Calculated properties

TlAlBr4 (P-1) / B3LYP / computed band gap Eg 3.83 eV
LiInSe2 (Pna21), (010) surface, 17.1 Å film / PBEsol+D3(BJ) / computed band gap Eg 1.65 eV; vs measured: bulk LiInSe2 (Pna21): band gap 2.8 eV (295 K, optical absorption)
Nb3As (Pm-3n, No. 223) / HSE / computed band gap Eg 0.00 eV; vs measured: Nb3As (Ti3P type, P42/n): band gap 0 eV (a metal, no gap)
TiSi3C4 (P3m1, No. 156), (11-20) face, t_film = 7.8 Å / HSE / computed band gap Eg 1.58 eV
BeCdSn2P4 (I-4) / r²SCAN+rVV10 / computed band gap Eg 1.16 eV
ordered InP0.5As0.5 (I-42d, No. 122) / GGA-PBEsol (remark: doubtful: the gap is so narrow that the bands may be crossed or inverted) / computed band gap Eg 0.11 eV
anti-CdCl2-type Cs2O / HSEsol / computed band gap Eg 1.87 eV; vs measured: optical gap 1.65 eV (an indirect edge, at 4.2 K, by optical absorption)
Cu6ZnBi (P-6m2) / GGA-PBEsol / computed band gap Eg 0.00 eV
PtAl3 (Pm-3m, No. 221) / GGA-PBE / computed band gap Eg 0.00 eV
Li2GeO3 (Cmc21, No. 36) / HSE06@PBE / computed band gap Eg 5.56 eV; vs measured: optical gap 6.0 eV
orthorhombic SrZrO3 (Pnma, No. 62), (100) face, t_film = 5.9 Å / HSE / computed band gap Eg 4.55 eV
La2NiSi3 (P-6m2, No. 187), (11-20) face, t_film = 8.1 Å / LDA / computed band gap Eg 0.00 eV
TiBr3Cl (P2) / HSE / computed band gap Eg 2.84 eV
NbMo2ReS8 (Pmm2, No. 25) / rev-vdW-DF2 / computed band gap Eg 0.00 eV
Zn2Al3 (C2/m, No. 12), (001) face, t_film = 17.9 Å / GGA-PBEsol / computed band gap Eg 0.00 eV
Al2CTe (R3m, No. 160), (11-20) face, t_film = 3.6 Å / HSE / computed band gap Eg 2.24 eV
In2GaP3 (Imm2), (010) surface, 18.2 Å film / rSCAN / computed band gap Eg 1.38 eV
InGaAlSb3 (Imm2) / HSE06@PBE / computed band gap Eg 0.82 eV
3R-AgInO2, (11-20) face, t_film = 9.8 Å / HSEsol / computed band gap Eg 1.66 eV; vs measured: bulk AgInO2 (3-layer polytype, R-3m): band gap 2.05 eV (powder, diffuse reflectance)
ordered Al0.75In0.25As (P-43m, No. 215) / HSE06+D3(BJ) / computed band gap Eg 1.99 eV
Na4ZrCO6 (C2), (100) surface, 4.7 Å film / LDA / computed band gap Eg 2.38 eV
Ta5NbS4O4 (Pm, No. 6) / GGA-PBE / computed band gap Eg 0.00 eV
Mo2SSe3 (Cm), sheet, 2 layers / r²SCAN+rVV10 / computed band gap Eg 1.11 eV
KRbAgAlF6 (F-43m) / HSE06@PBE / computed band gap Eg 5.19 eV
In4AlAs2Sb3 (Cm), (010) surface, 8.9 Å film / GGA-PBEsol / computed band gap Eg 0.87 eV
RhLiPb4 (I422, No. 97) / r²SCAN / computed band gap Eg 0.00 eV
Ga6PAs5 (Cm, No. 8), (010) face, t_film = 6.1 Å / HSE06@PBE / computed band gap Eg 0.97 eV
In2SiS (R3m, No. 160), (11-20) face, t_film = 4.3 Å / LDA / computed band gap Eg 1.33 eV
Cu3Au-type VPt3, (111) face, t_film = 4.5 Å / LDA / computed band gap Eg 0.00 eV
ordered In0.5Ga0.5Se (Pm, No. 6), isolated sheet, 1L nanosheet / HSE06@PBE / computed band gap Eg 2.47 eV
Ga5P4As (Cm), (010) surface, 7.9 Å film / PBE0@PBE / computed band gap Eg 2.59 eV; vs measured: bulk GaP0.8As0.2 (alloy, F-43m): band gap 2.06 eV (polycrystal, indirect, photovoltaic and luminescence)
MgNiO2 (R-3m, No. 166) / PBEsol+U / computed band gap Eg 3.07 eV